Calculated properties

- SrAlPt2Ga4 (Amm2): DFT-HSE06 theoretical bandgap energy 0.0 eV
- ordered Ga0.8Al0.2N (I-4): PET-OMAD-S (machine-learned potential) (remark: without LO-TO splitting) maximum zone-center phonon frequency (no LO-TO splitting) 687 cm⁻¹
- TiMnCoSn (F-43m), biaxially strained by -1.5% in the (001) plane: PET-OMat-S (machine-learned potential) (remark: without LO-TO splitting) maximum zone-center phonon frequency (no LO-TO splitting) 264 cm⁻¹
- VPd2Au (P4/mmm), under uniaxial strain of +1.5% in the [100] direction: DFT-r2SCAN theoretical bandgap energy 0.0 eV
- Al5InAs6 (P-31m), under uniaxial strain of -1% in the [1-100] direction: DFT-r2SCAN theoretical bandgap energy 0.0 eV
- WCoCuAl (P4mm): DFT-PBEsol density 11.03 g/cm3, nearest-neighbor distance averaged over all atoms 2.458 angstrom, a 2.792 angstrom, cell parameter along the c axis 6.436 angstrom, mean W-site bond distance (CN = 12) 2.720 angstrom
- Ru5Al2 (R-3m), lattice parameters set to Fe5Al2 values: DFT (LDA) magnetic moment per atom 0.1 μB per atom
- BSi2Sb (I-42d), lattice parameters set to BSi2As values: PBEsol+D3 density of states N(E) averaged over approximately EF ± 0.2 eV 0.090 states/eV per atom
- Ag2ZnSnS4 (I-4): DD-r2SCANH theoretical minimum direct band gap 1.885 eV
- Sc3RuCu2 (P4/mmm): SCAN density of states N(E) averaged over approximately EF ± 0.2 eV 0.603 states/eV per atom
- Sn2Zn3SeTe4 (R-3m): rVV10 density 6.267 g/cm3, nearest-neighbor distance averaged over all atoms 2.965 angstrom, a 4.246 angstrom, cell parameter along the c axis 52.07 angstrom, mean Zn-site bond distance (CN = 3) 2.920 angstrom
- LuCuSi (P63mc), biaxially strained by +2% in the (0001) plane: DFT-r2SCAN density of states N(E) averaged over approximately EF ± 0.2 eV 0.140 states/eV per atom, strain-induced change in total energy 7.596 meV atom⁻¹, average in-plane normal stress (+ tensile, − compressive) 3.685 GPa
- ordered Ge0.8Sn0.2S0.2Se0.8 (R3m): DFT-PBEsol (remark: doubtful: it relaxed to a cell whose proportions differ from the given one's by over 8%) wavenumber of the lowest-lying optical phonon at the Brillouin zone centre (negative if imaginary) 45.77 cm⁻¹
- Ca4PBiBrCl (P2/m): MS-B86bl cell volume per atom 31 Å³ per atom
- Sn2ZrSe6 (R-3), biaxially strained by -1.2% in the (0001) plane: HSE06+D3(BJ) theoretical bandgap energy 0.7 eV
- TiGeO4 (I-4m2): r2SCAN+D3(BJ)-ATM cell volume per atom 11 Å³ per atom
- Pd5Al (C2/m), on the lattice of Pd5Sn: DFT-PBEsol density of states N(E) averaged over approximately EF ± 0.2 eV 0.889 states/eV per atom
- GeSnO (P3m1): vdW-DF3-opt2 cell volume per atom 18 Å³ per atom
- zinc-blende CdS (F-43m), under uniaxial strain of -1% in the [001] direction: rVV10 cell volume per atom 26 Å³ per atom [experimental value: unstrained CdS (F-43m): volume = 24.81 Å³/atom (diffraction)]
- GaSb3Se4Te2 (R3m), biaxially strained by -0.8% in the (0001) plane: DFT-r2SCAN density of states N(E) averaged over approximately EF ± 0.2 eV 0.065 states/eV per atom
- Na2Li2SrP2 (R-3m): DD-RSH-CAM+SOC theoretical bandgap energy 2.0 eV
- LaCu2Ga3 (P6/mmm), (10-10) biaxial strain, ε∥ = +1.6%, ε⊥ = 0: HISS density of states N(E) averaged over approximately EF ± 0.2 eV 0.228 states/eV per atom, strain-induced change in total energy 5.832 meV atom⁻¹, average in-plane normal stress (+ tensile, − compressive) 3.316 GPa
- Ba2GaSbO6 (Fm-3m): PET-OMAD-S (machine-learned potential) Voigt–Reuss–Hill shear modulus 87.66 GPa, E_Hill 219.0 GPa, second-order elastic constant C11 228.5 GPa, second-order elastic constant C12 104.0 GPa, second-order elastic constant C44 110.3 GPa, Poisson's ratio (Hill) 0.249
- tetragonal AgGaS2, (110) biaxial strain, ε∥ = +3%, ε⊥ = 0: DFT-r2SCAN (remark: without LO-TO splitting) maximum zone-center phonon frequency (no LO-TO splitting) 334 cm⁻¹ [experimental value: unstrained AgGaS2 (I-42d): highest zone-centre phonon = 368 cm⁻¹ (a transverse E mode)]